Computed values

| Compound | Space group | System | Method | Remark | Result | observed |
|---|---|---|---|---|---|---|
| trigonal Ba2MnZnO2SeS | P3m1 | - | MACE-MPA-0 (machine-learned potential) | - | elastic stiffness coefficient c44 25.07 GPa; Poisson's ratio from the Hill-averaged bulk and shear moduli 0.302; longitudinal wave speed c_L in a polycrystal 4.155 km s⁻¹; v_t (polycrystal) 2.212 km s⁻¹; θ_D from the mean sound velocity 256.3 K | - |
| K2I3BrF2 | I4mm | - | HISS | - | calculated band gap 2.41 eV | - |
| orthorhombic Ag2HgSnS2Te2 | Aem2 | - | r2SCAN meta-GGA | - | calculated minimum vertical band gap 0.242 eV | - |
| cubic antiperovskite Ca3GeO | Pm-3m | - | AM05 | - | power reflection coefficient at 589 nm 38.42 %; n at 589 nm 3.283; k at 589 nm 1.726; n at 193 nm 1.015; k at 193 nm 1.689 | - |
| tetragonal ScIrFeB2 | I-4m2 | - | r²SCAN+SOC | - | net magnetization 0.46 μ_B/atom | - |
| tetragonal Cs3MnCl5 | I4/mcm | - | PET-OMat-S (machine-learned potential) | - | compression modulus 11 GPa | - |
| monoclinic SbBN2 | P21/m | - | r²SCAN+D3(BJ) | - | mass per unit volume 3.734 g cm⁻³; mean NN distance 1.614 Å; a-axis length 7.578 Å; b lattice parameter 2.598 Å; lattice parameter c 7.967 Å; cell angle beta (conventional cell) 114.4 degrees | - |
| monoclinic Al2SeSCl2 | Pm | - | PBEsol+D3(BJ) | - | lowest optical phonon frequency at Γ (imaginary shown as negative) 65.23 cm⁻¹; E_onset (α = 10 μm⁻¹) 4.216 eV; power reflection coefficient at 589 nm 15.37 %; n at 589 nm 2.290; k at 589 nm 0.000; n at 193 nm 2.032 | - |
| orthorhombic Ta3Mo5 | Imm2 | +1% biaxial strain in the (100) plane | r2SCAN meta-GGA | - | a-axis length 3.183 Å; b lattice parameter 4.568 Å; lattice parameter c 18.34 Å; mass per unit volume 12.73 g cm⁻³; mean NN distance 2.749 Å; min. Ta–1NN distance 2.734 Å | - |
| CdSn3O4 | I4mm | at 2 GPa | r²SCAN+rVV10 | - | calculated band gap 0.44 eV | - |
| hexagonal Nb2Mn3Au | P63/mmc | - | DFT (PBEsol) | - | elastic stiffness coefficient c33 397.7 GPa; elastic stiffness coefficient c44 91.56 GPa; Poisson's ratio from the Hill-averaged bulk and shear moduli 0.315; longitudinal wave speed c_L in a polycrystal 5.940 km s⁻¹; v_t (polycrystal) 3.090 km s⁻¹; θ_D from the mean sound velocity 429.5 K | - |
| monoclinic ScAgTeSe | P2/m | - | r2SCAN meta-GGA | - | average nearest-neighbor distance at the 8-coordinate Sc site 2.989 Å | - |
| InAlS3 | Pm-3m | - | DFT (PBEsol) | - | elastic stiffness coefficient c11 97.10 GPa; elastic stiffness coefficient c12 54.95 GPa; elastic stiffness coefficient c44 -10.08 GPa | - |
| Sr2CrReO6 | Fm-3m | - | LAK | doubtful | net magnetization 0.10 μ_B/atom | Sr2CrReO6 (Fm-3m): saturation moment per atom 0.129 μB (film, magnetometry) |
| orthorhombic ordered Mg0.25Zn0.75Se0.25Te0.75 | Amm2 | - | PET-OMat-S (machine-learned potential) | - | isotropic shear modulus μ (Hill approximation) 18.33 GPa; aggregate Young's modulus Y (VRH) 47.98 GPa; Poisson's ratio from the Hill-averaged bulk and shear moduli 0.309; longitudinal wave speed c_L in a polycrystal 3.701 km s⁻¹; v_t (polycrystal) 1.947 km s⁻¹; θ_D from the mean sound velocity 210.3 K | - |
| orthorhombic Ir5Ni | Cmmm | on the lattice of Ir5Pt | r2SCAN meta-GGA | - | mean NN distance 2.707 Å; average nearest-neighbor distance at the 12-coordinate Ni site 2.739 Å | - |